Calculated properties

With r²SCAN0, we obtain for monoclinic strontium magnesium phosphide (Sr₃Mg₂P₄) (C2/m) (-1% biaxial strain parallel to (100)) (remark: doubtful) a calculated energy band gap of 1.33 eV. Calculations on ZnIn2Se4 (R3m) with r²SCAN+D3(BJ) yield a harmonic mean of the directional hole effective masses of 0.228 m0. Calculations on Mo3Cr5 (P4/mmm) with LDA yield a heat of formation of 0.09 eV/atom. With MS2, we obtain for tetragonal Li₂MnSiSe₄ (I4̄2m) (+1.5% biaxial strain parallel to (001)) a largest local magnetic moment (spin contribution) of 4.310 Bohr magnetons. With r2SCAN, we obtain for tetragonal tantalum vanadium niobium silicide (TaV₂Nb₂Si₁₀) (I4/mmm) a heat of formation of -0.38 eV/atom. With r2SCAN, we obtain for Sr2Ca2Bi2Se (I4/mmm) (at 1 GPa) a calculated lowest direct bandgap of 1.006 eV. Experimentally, unstrained C5FeO5 (C2/c) has a volume of 16.01 Å³/atom (diffraction). With r²SCAN+D3(BJ), we obtain for C5FeO5 (C2/c) (-1.2% biaxial strain in the (100) plane) an average volume per atom of 14.8 A^3/atom. With HSE06, we obtain for tetragonal Mg₂Zn₂SeTe₃ (P4̄m2) a heat of formation of -0.85 eV/atom. Calculations on monoclinic scandium yttrium aluminum nitride (Sc₂YAlN₄) (Cm) with PBEsol yield an average Y-site bond length (6 nearest neighbors) of 2.339 Å. Calculations on tetragonal Co-Rh compound Co₇Rh (I4/mmm) with PBEsol (remark: doubtful: it relaxed to a cell whose proportions differ from the given one's by over 8%) yield a DOS within ~0.2 eV of E_F of 1.230 states/eV per atom, a spin polarisation near the Fermi level of -75.18 % and a largest local magnetic moment (spin contribution) of 1.790 Bohr magnetons. Calculations on Ta2Ni3PdAu2 (I212121) with r2SCAN yield a calculated energy band gap of 0.00 eV. Calculations on Rb2In2As2O (C2/m) with HSE06 yield a calculated lowest direct bandgap of 1.551 eV and a median photon energy of the optical transitions of 4.870 eV. Calculations on monoclinic Ag₆AsPS₈ (Pm) with GW (G₀W₀@r²SCAN) yield a calculated lowest direct bandgap of 1.811 eV. With BEEF-vdW, we obtain for monoclinic Fe-Pt-Ni compound Fe₄Pt₃Ni₂ (C2/m) (using the Fe₄Pt₃Pd₂ cell parameters) a DOS within ~0.2 eV of E_F of 0.788 states/eV per atom, a spin polarisation near the Fermi level of -61.92 % and a largest local magnetic moment (spin contribution) of 2.957 Bohr magnetons. Calculations on monoclinic Co-Pt-Cu compound Co₃Pt₂Cu (C2/m) (-1.5% biaxial strain parallel to (001)) with r2SCAN yield a longest Pt bond length in the first coordination shell of 2.825 Å and an out-of-plane strain normal to (001) of 1.705 %. With PBEsol, we obtain for rhombohedral lithium calcium silver chloride (LiCa₂AgCl₆) (R3) a median photon energy of the optical transitions of 8.715 eV.